Simulation summary

Task: estimate the r²SCAN result for Tm₁₁S₁₄ (space group C2/m, #12).
Answer: K0 80 GPa

Q: What does r2SCAN, quasi-harmonic to first order give for Ca2MgIrO6 (space group P21/c)?
A: The r2SCAN-calculated average linear thermal expansivity at T = 300 K is 9.4 ×10⁻⁶ K⁻¹, the r2SCAN average linear TEC in the range 300–1000 K is 11.0 ×10⁻⁶ K⁻¹, the mode-averaged Grüneisen parameter at 300 K calculated with the r²SCAN functional is 1.45 and the r2SCAN thermal pressure coefficient at 300 K is 4.03 MPa/K.

Task: estimate the GGA-PBEsol result for YbHg₂ (space group P6/mmm, #191).
Answer: V/N 23.4 Å3/atom
When YbHg2 (P-3m1) is measured, the volume is 24.45 Å³/atom (diffraction).

Task: estimate the r2SCAN+rVV10 result for ScZr7N8 (space group P-6m2).
Answer: V/N 11.9 Å3/atom

Task: estimate the r²SCAN result for TiNbB2 (space group Amm2).
Answer: D_calc 6.13 g/cm^3, formation energy ΔEcp relative to the most competing phases -1 meV per atom, energy of cohesion 6.75 eV atom⁻¹ and DOS at the Fermi level 0.40 per eV per atom

Task: estimate the HSE result for La2(SeO3)2(SeO4) (space group C2/c) (temperature: 300).
Answer: BTE-calculated κ_latt in the direction of easiest heat flow at 300 K (DFT-HSE06) 0.90 W/mK, orientation-averaged phonon thermal conductivity at 300 K excluding phonon-isotope scattering (BTE with the HSE06 hybrid functional) 0.78 W/mK, 4ph share of the total scattering rate of heat-carrying phonons at 300 K (HSE06 phonon BTE) 23.6 %, phonon MFP at 50% of cumulative κL at 300 K from the HSE06 Boltzmann transport equation 3.6 nm, lattice contribution to the a-axis thermal conductivity at 300 K (HSE06 + BTE) 0.73 W/mK and HSE06 phonon thermal conductivity in the b direction at 300 K from Boltzmann transport theory 0.90 W/mK

Q: What does GGA-PBEsol give for CaC₇ (space group Cmmm, #65)?
A: The D_calc is 2.46 g/cm^3, the formation energy ΔEcp relative to the most competing phases is 11 meV per atom and the DOS at the Fermi level is 0.24 per eV per atom.

Task: estimate the r2SCAN+U result for BaMn₂VO₄(AsO₄) (space group R3, #146).
Answer: modulus of rigidity 38 GPa and elastic modulus 95 GPa

Q: What does r²SCAN give for GeSiC₂ (space group Pmc2₁, #26)?
A: The modulus of rigidity is 181 GPa and the elastic modulus is 421 GPa.

Task: estimate the r²SCAN result for Ag₂CuTaTe₄ (space group P4̄2m, #111) (temperature: 300).
Answer: lattice thermal conductivity along the most conductive direction at 300 K (BTE, r2SCAN) 3.23 W/mK, isotopically pure average lattice thermal conductivity at 300 K (r2SCAN, BTE) 2.68 W/mK, proportion of heat-carrying phonon scattering due to four-phonon interactions in an r2SCAN BTE calculation at 300 K 15.3 %, cutoff MFP giving half of the total lattice thermal conductivity at 300 K by the BTE with the r2SCAN meta-GGA 116.2 nm, phononic thermal conductivity κph parallel to the crystallographic a axis at 300 K from the BTE at the r2SCAN level 2.39 W/mK and κ_lat,b (300 K, BTE, r2SCAN) 2.39 W/mK

Q: What does r²SCAN give for ScZr₃C₄ (space group Pm3̄m, #221)?
A: The V/N is 13.0 Å3/atom.

Task: estimate the r²SCAN result for LiGeS (space group P3̄m1, #164).
Answer: K0 43 GPa

Task: estimate the r²SCAN result for Ba2GeAs2P2 (space group I212121).
Answer: D_calc 4.67 g/cm^3, formation energy ΔEcp relative to the most competing phases 19 meV per atom and energy of cohesion 3.78 eV atom⁻¹

Q: What does r2SCAN+rVV10, from the Fermi surface give for SnBi₂Sb₂ (space group R3̄m, #166)?
A: The ⟨ωp⟩ is 9.37 eV.

Q: What does LDA give for Pd₅Zn₂ (space group I4/mmm, #139)?
A: The K0 is 204 GPa.

Task: estimate the HSE result for CdIn₂GeN₄ (space group I4̄2m, #121) (carriers: holes).
Answer: HSE06 hole effective mass along the lightest direction 0.52 m_e, HSE06 hole effective mass along the heaviest direction 1.14 m_e, density of states effective mass of holes calculated with the HSE06 hybrid functional 1.13 m_e, assured DOS mass md* for holes from HSE06 1.09 m_e, valence-band Nv*K* at the HSE06 level 1.6 and assured HSE06 complexity factor for holes 1.6

Task: estimate the rev-vdW-DF2 result for Sb5Te11 (space group R-3m).
Answer: E_form -0.05 eV atom⁻¹

Q: What does Boltzmann equation in r2SCAN+rVV10 give for Cd2SbAs (space group Pca21) (temperature: 300)?
A: The average lattice thermal conductivity at 300 K from the Boltzmann transport equation with r2SCAN is 0.95 W/mK, the smallest principal value of the lattice thermal conductivity tensor at 300 K from the Boltzmann transport equation with r²SCAN is 0.84 W/mK, the κL,max/κL,min at 300 K (r2SCAN, BTE) is 1.33, the r2SCAN BTE mode-averaged phonon linewidth normalized by frequency at 300 K is 4.15 % and the Wigner coherence term as a fraction of the total lattice thermal conductivity at 300 K (r2SCAN, Boltzmann transport) is 13.50 %.

Q: What does r²SCAN give for K₂Ca₆Si₄O₁₅ (space group P2/c, #13)?
A: The cutoff MFP giving half of the total lattice thermal conductivity at 300 K by the BTE with the r2SCAN meta-GGA is 18.6 nm and the proportion of heat-carrying phonon scattering due to four-phonon interactions in an r2SCAN BTE calculation at 300 K is 8.0 %.

Q: What does HSE give for BaGe2P2 (space group P42mc)?
A: The theoretical direct band gap is 1.30 eV.

Q: What does r²SCAN give for Ir₂Te₅ (space group P1̄, #2)?
A: The E_form is -0.27 eV atom⁻¹.

Task: estimate the r²SCAN result for Hf₂O₃ (hafnium sesquioxide) (space group P4̄m2, #115).
Answer: V/N 11.0 Å3/atom

Task: estimate the r²SCAN result for MgAl₂SiAs₄ (space group Pmn2₁, #31) (temperature: 300).
Answer: κph ∥ c (300 K, BTE, r2SCAN) 28.44 W/mK

Task: estimate the r²SCAN result for TiAuAl (space group I4mm, #107).
Answer: V/N 16.2 Å3/atom

Q: What does r²SCAN give for Cd₃SiP₂S₂ (space group P4̄m2, #115)?
A: The E_form is -0.47 eV atom⁻¹.

Q: What does r²SCAN give for CaMgMn₂O₄ (space group R3̄m, #166)?
A: The E_form is -2.43 eV atom⁻¹.

Task: estimate the r²SCAN result for Al₄Si₃N₈ (space group P3m1, #156).
Answer: maximum thickness-extensional electromechanical coupling k_t² 4.1 %, largest d33 over all crystal orientations 3.4 pC/N, highest longitudinal piezoelectric stress constant 1.07 C/m2, maximum e31,f 0.65 C/m2, maximum piezoelectric voltage constant g33 43.7 mV m/N and maximum piezoelectric energy-harvesting FOM (e31,f)²/(ε_0ε_r) 5.5 GPa

Q: What does GGA-PBEsol give for the (10-10) surface of Po2Te3 (space group P3121)?
A: The ionization potential (IP) is 4.68 eV.

Q: What does r²SCAN give for VO₂F (vanadium dioxide fluoride) (space group Pmna, #53)?
A: The D_calc is 3.00 g/cm^3 and the energy of cohesion is 5.39 eV atom⁻¹.

Q: What does TASK give for Pt2SnS6 (space group P-31m)?
A: The theoretical E_gap is 1.79 eV.

Q: What does Boltzmann equation in PET-MAD, on a structure that the potential relaxed and DFT didn't give for BaGa₂As₂ (space group P6₃/mmc, #194) (temperature: 300)?
A: The isotropic average of the lattice thermal conductivity κl at 300 K from MLP-based BTE calculations is 4.84 W/mK, the κph at 300 K along the most thermally conductive direction, from the BTE using a machine learning potential (MLP) is 5.21 W/mK, the lattice thermal conductivity along the least conductive direction at 300 K (BTE, machine-learned potential) is 4.10 W/mK, the max-to-min anisotropy ratio of the phonon thermal conductivity at 300 K from BTE calculations with a machine-learned force field is 1.27, the MLIP-BTE average κ_lat at 300 K with no isotope scattering is 4.89 W/mK and the mean ratio of phonon linewidth to phonon frequency at 300 K from the Boltzmann equation with MLIP force constants is 1.40 %.

Task: estimate the HSE result for Cr₃MoO₆ (space group R3, #146).
Answer: theoretical direct band gap 3.08 eV